Calculated properties

Ge2Rb2S5 in #15 was studied in r2SCAN+rVV10, where its mean atomic volume equals 28.4 Å³/atom.
Within DFT (r2SCAN), rock-salt RbBr in Fm-3m is found to have a mean atomic volume of 41.5 Å³/atom. In the lab, it shows a volume of 40.65 Å³/atom (diffraction).